* ScTiP2 (R-3m), at 10 GPa: HSE06 cell volume per atom 16 Å³/atom
* Zr3N2 (R-3m), -2.4% uniaxial strain along [1-100]: r²SCAN cell volume per atom 14 Å³/atom
* CaAgP (P63/mmc): optB88-vdW cell volume per atom 21 Å³/atom; vs experiment: CaAgP (P-62m): volume = 19.93 Å³/atom (diffraction)
* Ca3Pd6Sn2Pb (C2/m): MACE-MPA-0 (machine-learned potential) cell volume per atom 21 Å³/atom
* BaSr3Pd (Pm-3m): LDA (remark: doubtful: the cell isn't fully relaxed) cell volume per atom 38 Å³/atom
* Hf3TaP4 (P3m1): GGA-PBEsol cell volume per atom 17 Å³/atom
* TiNb2B6 (R-3m): LDA cell volume per atom 9 Å³/atom
* Pt4AgTiCu4 (Pmmm): PET-OMat-S (machine-learned potential) cell volume per atom 14 Å³/atom
* NbCoSi (F-43m): AM05 cell volume per atom 14 Å³/atom
* MnFeZn4 (P4/mmm), +0.8% uniaxial strain along [100]: r²SCAN cell volume per atom 14 Å³/atom
* Ti2Pd2NiCuZn2 (P-4m2): vdW-DF3-opt1 cell volume per atom 14 Å³/atom
* ordered Mg0.75Hg0.25O (Pmmm): GGA-PBEsol cell volume per atom 11 Å³/atom
* Al2CS (P-4m2): SCAN cell volume per atom 15 Å³/atom
* HfSiC2 (Pmc21), -1.2% biaxial strain in the (001) plane: HSE06 cell volume per atom 12 Å³/atom
* SnB2Se4 (I422): r²SCAN cell volume per atom 22 Å³/atom
* Lu6As2PSb3 (C2/m): optB88-vdW cell volume per atom 25 Å³/atom
* Sc8CoIr (P-1): vdW-DF3-opt1 cell volume per atom 20 Å³/atom
* Pd5ZnP (P4/mmm): AM05 cell volume per atom 14 Å³/atom
* Ba2ZrSnO6 (P4/mmm): GGA-PBEsol cell volume per atom 14 Å³/atom
* GaS (gallium(II) sulfide) (R3m): rev-vdW-DF2 cell volume per atom 22 Å³/atom; vs experiment: GaS (P63/mmc): volume = 21.57 Å³/atom (diffraction)
* SrSnO3 (strontium stannate) (Cmcm): rigid-ion Morse (force field) cell volume per atom 13 Å³/atom; vs experiment: SrSnO3 (Pnma): volume = 13.13 Å³/atom (diffraction)
* double perovskite Ba2ScNbO6: r²SCAN cell volume per atom 14 Å³/atom
* TiNbCu6 (P4/mmm): HSE06 cell volume per atom 13 Å³/atom
* LaZrAg2Sb2 (P-3m1): SevenNet-0 (machine-learned potential) cell volume per atom 24 Å³/atom